r2SCAN+rVV10 run on orthorhombic GaSeBr (Pmn2_1) finished: density = 4.63 g/cm^3, signed distance to the hull of all other phases (positive above) = -38 meV atom⁻¹, energy of cohesion = 3.23 eV/atom [experiment: GaSeBr (phase not stated): density 3.96 g/cm³]
r2SCAN+rVV10 run on monoclinic TlCrCl3 (C2/c) finished: E_form = -1.37 eV/atom
r²SCAN run on hexagonal EuPt2Sb (P6_3/mmc) finished: maximum local magnetic moment = 6.68 Bohr magnetons, saturation magnetization = 0.92 T, abs((N_↑ − N_↓)/(N_↑ + N_↓)) at EF = 67 %, min(E_non-FM) − EFM = -5 meV per magnetic atom
GGA-PBE run on tetragonal V5S4 (I4/m) finished: volume per atom = 14.2 Å3/atom [experiment: volume 14.47 Å³/atom (diffraction)]
r²SCAN run on tetragonal MnIn2SnP4 (I-4) finished: density = 4.42 g/cm^3, signed distance to the hull of all other phases (positive above) = 42 meV atom⁻¹, energy of cohesion = 3.42 eV/atom
rev-vdW-DF2 run on monoclinic SiH3(OH) (Cc) finished: computed Eg = 5.03 eV
r2SCAN+U fit to orders run on rhombohedral NiMn(CO3)2 (R-3), transition: Curie finished: Curie-Weiss temperature from energy mapping = -30 K, spin-wave bandwidth from exchange constants fitted to magnetic orderings = 13 meV, spin-wave stiffness constant from a fit to the energies of magnetic configurations = 36 meV Å²
r2SCAN0 run on cubic perovskite potassium magnesium chloride finished: volume per atom = 24.3 Å3/atom
GGA-PBE run on ScNi2Al (Fm-3m) finished: density = 5.65 g/cm^3, signed distance to the hull of all other phases (positive above) = -12 meV atom⁻¹, energy of cohesion = 4.90 eV/atom, density of states at the Fermi level = 0.58 per eV per atom
r²SCAN run on tetragonal Mn4FeCo2 (P4/nmm) finished: net magnetic moment μ = 0.00 μB/atom
r2SCAN+rVV10 run on PbZrO3 (R3c) finished: density = 8.04 g/cm^3, signed distance to the hull of all other phases (positive above) = 27 meV atom⁻¹, energy of cohesion = 6.29 eV/atom [experiment: PbZrO3 (Pbam): density 8.3 g/cm³]
r2SCAN+U run on orthorhombic Ca4MnO5 (Immm) finished: volume per atom = 13.2 Å3/atom
r2SCAN+rVV10 run on tetragonal MgB2O(OH)6 (P4_2/n) finished: E_form = -1.85 eV/atom
r²SCAN run on SrZn2 (Imma) finished: computed Eg = 0.00 eV
r²SCAN run on CaB2O4 (P21/c) finished: density = 3.33 g/cm^3, energy of cohesion = 6.60 eV/atom [experiment: CaB2O4 (calciborite, Pccn): density 2.885 g/cm³ (X-ray density)]
r2SCAN+U run on monoclinic Mg4FeO5 (Cm) (remark: the magnetic order is undecided) finished: maximum local magnetic moment = 3.49 Bohr magnetons, saturation magnetization = 0.49 T, min(E_non-FM) − EFM = 0.0 meV per magnetic atom
HSE run on kesterite CZTSe finished: computed smallest valence-to-conduction band separation at the same k-point = 0.81 eV [experiment: band gap 1.0 eV (tetragonal)]
r²SCAN run on LaMnPb (P4/nmm) finished: E_form = -0.46 eV/atom
rev-vdW-DF2 run on hexagonal ordered In0.5Ga0.5S (P6_3mc) finished: net magnetic moment μ = 0.00 μB/atom
r²SCAN run on LiAgB2S4 (F222) finished: computed smallest valence-to-conduction band separation at the same k-point = 2.34 eV
r2SCAN+rVV10 run on monoclinic Cs2SrCaBi2 (P2_1/m) finished: net magnetic moment μ = 0.00 μB/atom
r2SCAN+rVV10 run on cubic Cs2GeF6 (cesium hexafluorogermanate) (Fm-3m) finished: volume per atom = 19.3 Å3/atom [experiment: volume 20.18 Å³/atom (diffraction)]
r²SCAN run on Y3Ni3BiSb2 (Imm2) finished: density = 7.67 g/cm^3, signed distance to the hull of all other phases (positive above) = 1 meV atom⁻¹, energy of cohesion = 4.66 eV/atom
r²SCAN run on tetragonal CaCo2SiAs (P4/mmm) finished: density = 5.56 g/cm^3, signed distance to the hull of all other phases (positive above) = 144 meV atom⁻¹, energy of cohesion = 4.38 eV/atom, density of states at the Fermi level = 0.47 per eV per atom